DFT results

ScIn$_{3}$O$_{6}$ (space group #146), Cd$_{\mathrm{In}}$ center (site 2 of 3), doped with 16.7% cadmium | DFT-LDA | net spin moment of the cell: 1 μB | largest spin moment on one atom: 0.182 μB
SnSiGe$_{2}$ (space group #160), (11$\bar{2}$0)-oriented surface, hydrogen-terminated film, 8.4 Å thick | GGA-PBE | surface energy relative to the bulk and H2 molecules: 0.240 J/m²
WTiO$_{4}$ (space group #65) | GGA-PBE | lattice constant a: 6.682 Å | lattice constant b: 6.920 Å | lattice constant c: 2.872 Å | density: 7.395 g/cm³ | mean distance to the nearest neighbour: 1.990 Å | shortest distance between two atoms: 1.969 Å
TaP (space group #187), (11$\bar{2}$0)-oriented surface, 6.6-Å-thick slab | GGA-PBEsol | work function: 4.24 eV
ZrTiGe$_{2}$Si$_{2}$ (space group #22), (110)-oriented surface, 11.0-Å-thick slab | PET-OMAD-S (machine-learned potential) | surface energy: 1.94 J/m2
Ti3Ir3GeSi2 (space group P3), neutral Ir-on-Si antisite (next to 6 Ir and 3 Ti), 27-atom cell, from the pure elements | GGA-PBEsol | defect formation energy: 1.66 eV
MoRu (space group #187), (11$\bar{2}$0)-oriented surface, 8.2-Å-thick slab | optB88-vdW (remark: doubtful: it includes the strain energy of another functional's geometry) | surface energy: 2.74 J/m2
zinc-blende ZnS (space group F-43m), (110) surface, 11.4 Å film | PBE+D3(BJ) | ionization energy: 6.04 eV; vs observed: ionisation energy 7.5 eV ((110) face, photoemission)